CrTa4NbB6 [P2/m] / optB88-vdW / volume: 11.7 Å³/atom
Co2Sn3 [P-4c2], -1% biaxial strain in the (001) plane / MACE-MPA-0 (machine-learned potential) / volume: 17.9 Å³/atom
MnGeF4 [R-3m] / rVV10 / energy of formation: -2.25 eV/atom
CdCl2, 2D sheet / DFT-r2SCAN / electron affinity: 3.73 eV
Zn2In2GaGe [P1], +0.8% biaxial strain in the (001) plane / PET-MAD-S 1.6 (machine-learned potential) (remark: doubtful) / energy relative to the unstrained cell: 0.581 meV/atom / mean in-plane stress, positive in tension: 0.593 GPa
HoFe3B2 [P6/mmm] / LDA+U (remark: doubtful: the cell isn't fully relaxed) / density of states within about 0.2 eV of the Fermi level: 0.984 states/eV per atom / spin polarisation near the Fermi level: -37.42 % / largest spin moment on one atom: 3.928 μB
fergusonite LuNbO4 [C2/c] / DFT-PBEsol / energy of formation: -3.25 eV/atom
A15 V3Si, +1% uniaxial strain along [110], other dimensions held / SCAN+rVV10 / theoretical band gap: 0.00 eV; vs lab value: unstrained V3Si (Pm-3n): band gap = 0 eV (a metal, no gap)
WMn2AlB4 [Pmmm] / PBEsol+DMFT / largest lasting moment of a d shell in the paramagnet: 1.068 μB / largest instantaneous moment of a d shell: 2.141 μB / mass enhancement of the quasiparticles: 2.580
Hg2SiTe4 [I-42m] / SG4 / mean electron mass: 0.09 m_e
Ca3Cu3As2Sb [P-62m] / DFT-r2SCAN / elastic constant C44: 55.03 GPa / Poisson's ratio (Hill average): 0.236 / longitudinal speed of sound in a polycrystal: 4.876 km/s / transverse speed of sound in a polycrystal: 2.868 km/s / elastic Debye temperature: 349.6 K
BaEuCu2Se2F2 [P4mm] / DFT-HSE06 (remark: doubtful: it includes the strain energy of another functional's geometry) / energy of formation: -2.20 eV/atom
SrNiGa6 [P4/mmm] / MACE-MPA-0 (machine-learned potential) / shear modulus (Hill average): 32.67 GPa / Young's modulus (Hill average): 83.08 GPa / elastic constant C11: 103.4 GPa / elastic constant C12: 28.39 GPa / elastic constant C13: 41.91 GPa / elastic constant C33: 118.2 GPa
BaCrS2 [P4/nmm], spins parallel / DFT-HSE06 / net moment: 1.00 μB/atom
Ca3CePd4 [P4/mmm] / MACE-MPA-0 (machine-learned potential) / bulk modulus: 57 GPa
HfTiNi2Si2 [Amm2], +3% biaxial strain in the (001) plane / SevenNet-l3i5 (machine-learned potential) (remark: doubtful: it relaxed to a cell whose proportions differ from the given one's by over 8%) / energy relative to the unstrained cell: 13.65 meV/atom / mean in-plane stress, positive in tension: 4.839 GPa